ullmannite-type IrSbSe was studied in r2SCAN, where its formation enthalpy equals -0.5 eV/atom.

ilmenite-type MnSnO3 (R-3) was studied in r²SCAN+U, where its formation enthalpy equals -2.0 eV/atom.

Within HSE06, Cu2CdSnSeS3 (Cm) is found to have a formation enthalpy of -0.5 eV/atom.

Within r2SCAN, rubidium zinc phosphate (RbZnPO4) (P21, monoclinic) is found to have a formation enthalpy of -2.3 eV/atom.

La2SiP (C2/m, monoclinic) was studied in r2SCAN, where its formation enthalpy equals -1.2 eV/atom.

Y12Ni6In (Im-3) was studied in r2SCAN, where its formation enthalpy equals -0.3 eV/atom.

In the lab, Ag2Se (P212121) shows a formation enthalpy of -43 kJ/mol (298 K, thermochemical tables). beta-silver(I) selenide was studied in r2SCAN, where its formation enthalpy equals -0.1 eV/atom.

Within r2SCAN, Ti6Al2C (titanium aluminum carbide) (P-3m1, trigonal) is found to have a formation enthalpy of -0.5 eV/atom.

Within r2SCAN, Ag2In3 intermetallic (P-3m1, trigonal) is found to have a formation enthalpy of 0.0 eV/atom.

Within rev-vdW-DF2, TlSrI3 (thallium strontium iodide) (Cmcm, orthorhombic) is found to have a formation enthalpy of -1.3 eV/atom.

Within r²SCAN+rVV10, LiAlGeTe4 (I-4, tetragonal) is found to have a formation enthalpy of -0.5 eV/atom.

Within HSE06, KNaTeO3 (P-3) is found to have a formation enthalpy of -1.5 eV/atom.

Within HSEsol, Aurivillius-phase barium bismuth tantalate (I4/mmm, tetragonal) is found to have a formation enthalpy of -2.5 eV/atom.

Within r²SCAN+rVV10, Ho2Sc3Se6 (holmium scandium selenide) (C2/m, monoclinic) is found to have a formation enthalpy of -2.0 eV/atom.

Li2AuZn intermetallic (F-43m, cubic) was studied in r2SCAN, where its formation enthalpy equals -0.4 eV/atom.

Sc2CoIn (P4/mmm) was studied in r2SCAN, where its formation enthalpy equals -0.5 eV/atom.

CuGaSeS (I212121, orthorhombic) was studied in r²SCAN+rVV10, where its formation enthalpy equals -0.6 eV/atom.

Within r2SCAN, Ag3VO4 (C2/c) is found to have a formation enthalpy of -1.3 eV/atom.

Within r2SCAN, PtSc2O4 (I4/mmm) is found to have a formation enthalpy of -2.5 eV/atom.

Within r2SCAN, La2CuSi (lanthanum copper silicide) (Amm2, orthorhombic) is found to have a formation enthalpy of -0.5 eV/atom.

Experimentally, CdTe (F-43m) has a formation enthalpy of -23.5 kcal/mol, or -0.51 eV/atom (298 K). Within r²SCAN+rVV10, hexagonal cadmium telluride is found to have a formation enthalpy of -0.5 eV/atom.

Within r2SCAN, ScCrOTe2 (P-1, triclinic) is found to have a formation enthalpy of -1.6 eV/atom.

Na3LiTh2S6 (C2/m) was studied in HSE06, where its formation enthalpy equals -1.8 eV/atom.

Within HSE06, Ba3Ti3O8 (barium titanium oxide) (C2/m, monoclinic) is found to have a formation enthalpy of -3.1 eV/atom.

Within r²SCAN+rVV10, Ca5P3F (P63/mcm, hexagonal) is found to have a formation enthalpy of -1.9 eV/atom.

ordered SnTe0.8S0.2 (R3m, rhombohedral) was studied in r²SCAN+rVV10, where its formation enthalpy equals -0.3 eV/atom.

Within rev-vdW-DF2, alpha-samarium (R-3m, rhombohedral) is found to have a formation enthalpy of 0.0 eV/atom.

Measurements on MgTi2O5 (Cmcm) find a formation enthalpy of -2509 kJ/mol (298 K, NIST-JANAF thermochemical tables). magnesium dititanate (MgTi2O5) (C2/c, monoclinic) was studied in r2SCAN, where its formation enthalpy equals -3.3 eV/atom.

Experiment gives Mn3O4 (I41/amd) a formation enthalpy of -1387 kJ/mol (298 K). hausmannite (trimanganese tetraoxide) was studied in r²SCANh, where its formation enthalpy equals -2.1 eV/atom.

Sc3HfN4 (scandium hafnium nitride) (Cmmm, orthorhombic) was studied in r2SCAN, where its formation enthalpy equals -2.2 eV/atom.

Within r2SCAN, orthorhombic Y2TiO5 (Pnma, orthorhombic) is found to have a formation enthalpy of -3.7 eV/atom.

Hf2NbAl intermetallic (Cmcm, orthorhombic) was studied in r2SCAN, where its formation enthalpy equals -0.2 eV/atom.